Computed values

r2SCAN gives RuPtGa2 [P4/mmm] an elastic shear modulus of 74.6 GPa, an E of 200 GPa, a negative ratio of transverse to axial strain of 0.34, a ρ of 12.9 g/cc, a hydrostatic bulk modulus of 213 GPa and a universal anisotropy index A^U of 0.28.
r2SCAN predicts that Pd3Cu2Au6 [P-1] has a ⟨V_Bader⟩(Pd) of 15.4 Å^3, a ⟨V_Bader⟩(Cu) of 11.5 Å^3 and a ⟨V_Bader⟩(Au) of 17.4 Å^3.
r2SCAN predicts that Tl2Pd3Se2 [R-3m, rhombohedral] has a plasma energy of 3.02 eV, a root-mean-square Fermi velocity of 3.89 ×10⁵ m/s, a bulk resistivity × electron mean free path of 22.8 ×10⁻¹⁶ Ω m², a min. plasma freq. of 2.85 eV, a maximum plasma energy ħω_p of 3.10 eV and a ρλ product along the best axis of 21.9 ×10⁻¹⁶ Ω m².
Measurements on BaS (Fm-3m) find a bulk modulus of 55.6 GPa. r2SCAN+rVV10 predicts that B1 barium monosulfide has a linear pressure coefficient of Eg of -31.5 meV/GPa, a calculated hydrostatic deformation potential of the gap (dE_g/dlnV) of 1.47 eV, a calculated volume deformation potential of the minimum direct band gap of 2.12 eV and a hydrostatic bulk modulus of 46.6 GPa.
In experiments on BeO (wurtzite, P63mc), the band gap is 10.6 eV. HSE06 gives zinc blende beryllium monoxide a calculated Eg^dir of 9.52 eV and a calculated electronic band gap Eg with SOC included of 8.66 eV.
r2SCAN gives InGeIrO6 [P-31c, trigonal] an energy separation to the next valence band of the same spin of 0.37 eV.
r2SCAN predicts that CdBi2PbO6 [R3, rhombohedral] has a band gap Eg neglecting spin-orbit coupling (r2SCAN) of 2.19 eV.
r2SCAN+rVV10 predicts that zirconium(IV) telluride [P63mc, hexagonal] has a real part ε1 of the complex permittivity for 633 nm light of -0.51 and an ε2 at 633 nm of 7.6.